Task: estimate the WC result for K$_\text{Ba}$ in cubic B$_{3}$Ba$_{4}$N$_{6}$Sr (space group Im$\bar{3}$m) (1 in every 8 substituted).
Answer: electronic density of states near the Fermi level (within about 0.4 eV) 0.363 states/eV per atom

Task: estimate the BEEF-vdW result for a (110)-oriented slab of FeIr$_{4}$Zn (~8 Å thick, outermost Fe replaced by Co).
Answer: electronic density of states near the Fermi level (within about 0.2 eV) 1.230 states/eV per atom, spin polarisation in the vicinity of the Fermi level -3.20 % and largest atomic spin magnetic moment 2.392 Bohr magnetons

Q: What does LDA give for tetragonal Co$_{3}$Ga$_{2}$Zn (space group P4/mmm)?
A: The volume is 11.1 Å3/atom.

Task: estimate the HSE06+D3 result for a nanosheet of monoclinic hafnium pentatelluride (space group Cm) (2-layer stack).
Answer: computed energy band gap 0.72 eV
When bulk HfTe5 (Cmcm) is measured, the band gap is 0.03 eV (single crystal, Arrhenius fit of resistivity).

Task: estimate the r2SCAN result for monoclinic O$_{4}$SrY (space group C2/m).
Answer: formation energy per atom -2.52 eV per atom

Task: estimate the r2SCAN result for the (10-11) surface of MgRh2Bi4 (space group R-3m) (7.7 Å film).
Answer: E$_{surf}$ 0.66 J/m²

Task: estimate the TASK result for the (10$\bar{1}$0) surface of trigonal thallium aluminum molybdate (space group P$\bar{3}$m1) (4.8 Å slab).
Answer: computed energy band gap 0.00 eV

Task: estimate the PBEsol result for Sc4GaC2Sb (space group P-6m2) (remark: without LO-TO splitting).
Answer: highest optical phonon frequency at Γ 555 cm⁻¹

Task: estimate the PBEsol result for Nb substituting for U (10-fold site) in U3Al2Si3 (space group I4cm) (1 in 12).
Answer: substitution energy -1.17 eV

Q: What does r2SCAN give for Hg$_\text{Te}^{×}$ (next to 1 Cd and 3 Hg) in trigonal CdHgSeTe (space group P3m1) (32-atom supercell)?
A: The mean radial shift ⟨Δr⟩ of the defect's first neighbours (negative if inward) is -0.038 Å and the largest displacement of a host atom is 1.606 Å.

Task: estimate the PBEsol result for trigonal Cd$_{2}$CsNaSb$_{2}$ (space group P$\bar{3}$m1).
Answer: computed energy band gap 0.00 eV

Task: estimate the sX-LDA result for a (001)-oriented slab of Ga$_{6}$Ir$_{4}$Y (thickness: approx. 9 Å, indexing: ordered cell, substitution: Cd for outermost Ga).
Answer: computed energy band gap 0.00 eV